First-principles data

With r2SCAN0, we obtain for Ca15CuO16 [I-4m2] a formation enthalpy of -2.58 eV atom⁻¹.
With DFT (r2SCAN), we obtain for Ti4GeSi7 [P-1] a crystallographic density D_x of 4.42 g/cc, an energy relative to the most stable decomposition products of 21 meV per atom, a cohesive energy of the solid of 5.13 eV atom⁻¹ and a DOS at the Fermi level of 0.23 per eV per atom.
Calculations on Ga₈SbAs₇ [R3m] with DFT (r2SCAN) yield an atomic volume of 23.5 Å³ per atom.
With DFT (r2SCAN), we obtain for the (231) surface of Pt4Cu [I4/m] a γ_surf of 1.85 J m⁻².
Calculations on Ti₃TaC₄ (titanium tantalum carbide) [R3̄m] with DFT (r2SCAN) yield an atomic volume of 10.4 Å³ per atom.
With hybrid DFT (HSE06), we obtain for Cu3Ta4O12 [Immm] a highest magnetic moment on any atom of 0.75 μB and a μ_0M of 0.05 T.
Calculations on the W-Ni-Pt compound WNiPt [Ama2] with DFT (r2SCAN) yield an atomic volume of 13.7 Å³ per atom.
Calculations on the Lu-Y-Pd compound Lu₃Y₄Pd₄ [I4/mmm] with DFT (r2SCAN) yield a crystallographic density D_x of 8.27 g/cc, an energy relative to the most stable decomposition products of 70 meV per atom, a cohesive energy of the solid of 4.80 eV atom⁻¹ and a DOS at the Fermi level of 0.57 per eV per atom.
Calculations on the (001) surface of TaWS [P4/nmm] with vdW-DF3-opt2 yield a γ_surf of 0.33 J m⁻².
Calculations on Hf₄Cu₇ZnSi₈ (hafnium copper zinc silicide) [P4̄2m] with DFT (r2SCAN) yield an elastic shear modulus of 52 GPa and a Young's modulus E of 141 GPa.
With r2SCAN+rVV10, we obtain for TlPa₃O₈ (thallium protactinium oxide) [P6₃/mmc] a crystallographic density D_x of 9.51 g/cc, an energy relative to the most stable decomposition products of 48 meV per atom and a cohesive energy of the solid of 7.27 eV atom⁻¹.
With hybrid DFT (HSE06), we obtain for W2TeSe3 [P63/mmc] a calculated smallest direct band-gap energy E_g,dir of 1.57 eV and a calculated E_g (with SOC) of 1.30 eV.
With DFT (r2SCAN), we obtain for interstitial O in Zr2Sn [Pnma] a single-atom oxygen binding energy in the host of 4.65 eV, a partial atomic volume of a single added O atom of 7.1 Å3 and a change in the cell's net magnetic moment due to a single oxygen interstitial of -0.67 μB.
Calculations on Cu₃Al₅As₂Se₆ [I4̄3m] with r2SCAN+rVV10 yield an atomic volume of 21.7 Å³ per atom.
Calculations on Co₈AlTi₃TcSi₁₆O₅₁ [P1] with r2SCAN+U+rVV10 yield an elastic shear modulus of 20 GPa and a Young's modulus E of 55 GPa.
With hybrid DFT (HSE06), we obtain for ScGeTe3 [P21/m] a calculated band gap of 0.00 eV.
With DFT (r2SCAN), we obtain for spinel-like lithium cobaltate an elastic shear modulus of 110 GPa and a Young's modulus E of 273 GPa. In the lab, LiCoO2 (R-3m) shows a shear modulus of 80 GPa (pulse-echo ultrasound) and a Young's modulus of 198 GPa (pulse-echo ultrasound).
Calculations on Cs3LiCu2MgTe4 [C2/m] with r2SCAN+rVV10 yield a formation enthalpy of -0.89 eV atom⁻¹.
Calculations on the Ni-Pd compound NiPd₃ [P4/mmm] with DFT (r2SCAN) yield a bulk elastic modulus of 187 GPa.
Calculations on the (001) surface of BaGeO3 [P212121] with G0W0 from r2SCAN, with the vacuum from r2SCAN yield a G0W0 ionization potential of the most stable surface of 7.37 eV and a G0W0 electron affinity of the most stable surface of 0.91 eV.
With DFT (r2SCAN), we obtain for Sc₄TeS₄ [I4/m] an atomic volume of 21.1 Å³ per atom.
With DFT (r2SCAN), we obtain for Pt3AgSn4 [Cmce] an atomic volume of 20.8 Å³ per atom.
Calculations on Co2NiSn6 [Immm] with DFT (r2SCAN) yield an atomic volume of 19.5 Å³ per atom.
With DFT (r2SCAN), we obtain for the Mn-Ni-Al compound MnNi₃Al₄ [R3̄m] a net magnetic moment μ of 0.00 μB/atom.
Calculations on Bi₂SeS₂ [R3̄m] with hybrid DFT (HSE06) yield a calculated smallest direct band-gap energy E_g,dir of 1.35 eV.
Calculations on T′-Pr2CuO4 [I4/mmm] with DFT (r2SCAN) yield a bulk elastic modulus of 146 GPa. In experiments on it, the bulk modulus is 160 GPa (powder, 300 K, X-ray diffraction under pressure).
Calculations on MgHfGe₃O₉ [R3̄] with DD-r2SCANH with spin-orbit coupling yield a DD-r2SCANH minimum direct gap minus fundamental gap of 0.11 eV.
Calculations on the Fe-Ir-Al compound Fe₅Ir₄Al [Cmmm] with DFT (r2SCAN) yield a highest magnetic moment on any atom of 3.36 μB, a μ_0M of 1.65 T, an absolute DOS spin polarization at E_F of 44 % and a min(E_non-FM) − E_FM of 12 meV per magnetic atom.
Calculations on the (103) surface of IrPt₃Si₂ (iridium platinum silicide) [Pmmm] with DFT (r2SCAN) yield a γ_surf of 1.92 J m⁻².
Calculations on the Ru-Pd-Zn-In compound RuPdZnIn [F4̄3m] with r2SCAN+rVV10 yield a formation enthalpy of -0.27 eV atom⁻¹.
Calculations on the Tc-Al compound TcAl₆ [Cmcm] with DFT (r2SCAN) yield a crystallographic density D_x of 3.88 g/cc, an energy relative to the most stable decomposition products of 14 meV per atom, a cohesive energy of the solid of 4.25 eV atom⁻¹ and a DOS at the Fermi level of 0.22 per eV per atom. Measurements on it find a density of 3.83 g/cm³ (X-ray).
Calculations on a neutral vacant O site in Li₁₂BiNb₃O₁₆ (lithium bismuth niobium oxide) [R3m] with r2SCAN with the RPA's correction yield an oxygen vacancy energy E_vac with the random-phase approximation (RPA) correction of 1.81 eV.